Crystal  Symmetry  experiment  Theory  Result
MoCoGa  F-43m  -  r²SCAN  E_f -0.08 eV atom⁻¹
Nb6ZnSn  Cmmm  -  r²SCAN  volume per atom 17.9 Å³/atom
Fe3Al2Si  P6_3/mmc  -  r²SCAN  minimum iron–silicon bond distance d_min 2.34 Å; minimum iron–aluminum bond distance d_min 2.69 Å
Pd2SnTe3  P-3m1  -  r2SCAN+rVV10  plasma energy ħω_p 4.19 eV; rms Fermi velocity ⟨v_F²⟩^(1/2) 5.36 ×10⁵ m/s; resistivity–mean free path product (ρλ) 16.5 ×10⁻¹⁶ Ω m²; lowest Drude plasma frequency 3.88 eV; ħω_p (max) 4.33 eV; ρ0λ along the best axis 15.8 ×10⁻¹⁶ Ω m²
Mg2Rh2Ge  P4/mbm  -  r²SCAN  mean net atomic charge of Mg from Bader analysis 1.57 e; mean net atomic charge of Rh from Bader analysis -1.54 e; mean net atomic charge of Ge from Bader analysis -0.08 e
CaAu2ZnAl  I-4m2  -  r²SCAN  volume per atom 20.1 Å³/atom
Gd5Ir2  C2/c  -  r²SCAN  N(EF) including spin-orbit coupling 0.76 per eV per atom
MoSe6ICl6  P-1  -  r2SCAN+U+rVV10  me* (24° from [1−10]) 2.9 m_0; electron effective mass me* at 17° from the (001) normal 4.0 m_0; me* (23° from [110]) 16 m_0
Ce3Cd2As6  P-1  Ce3Cd2As6 (C2/m): volume 23.97 Å³/atom (293 K, diffraction)  r²SCAN  volume per atom 24.2 Å³/atom
Cs6GaSb3  P2_1/m  -  r2SCAN+rVV10 shifted to the HSE06 gap  n (λ = 589 nm, E at 5° to c) 3.04; refractive index for 589 nm light polarised parallel to the b-axis 2.94; refractive index at 589 nm nearly parallel to a* 3.68
Mn2Co5GeB2  P4/mbm  -  r²SCAN  E_f -0.26 eV atom⁻¹
Ca8Pt2Sb  C2/m  -  r²SCAN  Pt 5d orbital occupancy per atom 9.5; occupied Pt 5d band center relative to the Fermi level -3.19 eV; Sb 5s orbital occupancy per atom 1.9; occupied Sb 5s band center relative to the Fermi level -9.47 eV; Sb 5p orbital occupancy per atom 4.9; occupied Sb 5p band center relative to the Fermi level -2.68 eV
LaRhIn  C2/m  -  r²SCAN  volume per atom 24.1 Å³/atom
Y2InNpO8  Cmmm  -  r²SCAN  electron DOS mass mde 28 m_0; conduction band effective density of states Nc at 300 K 3.7e+21 per cm³; energy separation to the next conduction band 0.78 eV; valence-band hole effective mass 2.6 m_0; valence-band density-of-states effective mass 4.2 m_0; effective density of states at the valence band edge at 300 K 2.1e+20 per cm³
KCo(HCO2)3  P6_322  -  r2SCAN+U shifted to the HSE06 gap  refractive index perpendicular to the c axis at 589 nm 1.52; refractive index n in the crystallographic c direction at λ = 589 nm 1.62
HfMnAl5  P4/mmm  -  r²SCAN  Mn quadrupolar coupling magnitude 19.4 MHz; highest NQR transition frequency for Mn 5.81 MHz